{"compound": "1T-zirconium diselenide", "space_group": "P-3m1", "system": "fixed SnSe2 cell", "method": "PBE+D3(BJ)", "bulk modulus [GPa]": 29}
{"compound": "GdCu", "space_group": "Pm-3m", "system": "at 4 GPa", "method": "GGA-PBE", "volume [Å³/atom]": 20.5, "experiment": "GdCu (Pm-3m) at ambient pressure: volume = 21.47 Å³/atom (diffraction)"}
{"compound": "tetragonal Bi2ScAlO6", "space_group": "P4/mmm", "method": "MACE-MPA-0 (machine-learned potential)", "remark": "without LO-TO splitting", "highest zone-center phonon [cm-1]": 700}
{"compound": "ScBiSe2Te", "system": "sheet", "method": "PET-OMat-S (machine-learned potential)", "remark": "without LO-TO splitting", "highest zone-center phonon [cm-1]": 241}
{"compound": "monoclinic FeCo2", "space_group": "C2/m", "method": "GGA-PBEsol", "magnetic moment [μB/atom]": 1.88}
{"compound": "trigonal lithium strontium orthosilicate (Li2SrSiO4)", "space_group": "P3_121", "system": "under 15 GPa pressure", "method": "GGA-PBEsol", "change in volume [%]": -11.33}
{"compound": "trigonal Ru2NbN3", "space_group": "P-3m1", "method": "SevenNet-0 (machine-learned potential)", "remark": "doubtful: it relaxed to a cell whose proportions differ from the given one's by over 8%", "elastic constant C11 [GPa]": 499.2, "elastic constant C12 [GPa]": 469.1, "elastic constant C13 [GPa]": 233.3, "elastic constant C33 [GPa]": 331.1, "elastic constant C44 [GPa]": -39.39}
{"compound": "monoclinic Mg2MnMoO6", "space_group": "P2_1/c", "method": "r²SCAN", "magnetic moment [μB/atom]": 0.50}
{"compound": "monoclinic TiCu3O4", "space_group": "P2/m", "system": "under 4.5 GPa pressure", "method": "HSE", "magnetic moment [μB/atom]": 0.12}
{"compound": "MnS", "space_group": "Cmc21", "system": "+0.5% uniaxial strain along [001]", "method": "GGA-PBEsol", "volume [Å³/atom]": 19.4, "experiment": "unstrained MnS (F-43m): volume = 21.95 Å³/atom (diffraction)"}
{"compound": "InGaAl2O6", "space_group": "Cm", "system": "-2% biaxial strain in the (010) plane", "method": "GGA-PBEsol", "volume [Å³/atom]": 10.6}
{"compound": "antifluorite Li2Te", "space_group": "Fm-3m", "method": "GGA-PBE", "remark": "without LO-TO splitting", "highest zone-center phonon [cm-1]": 294}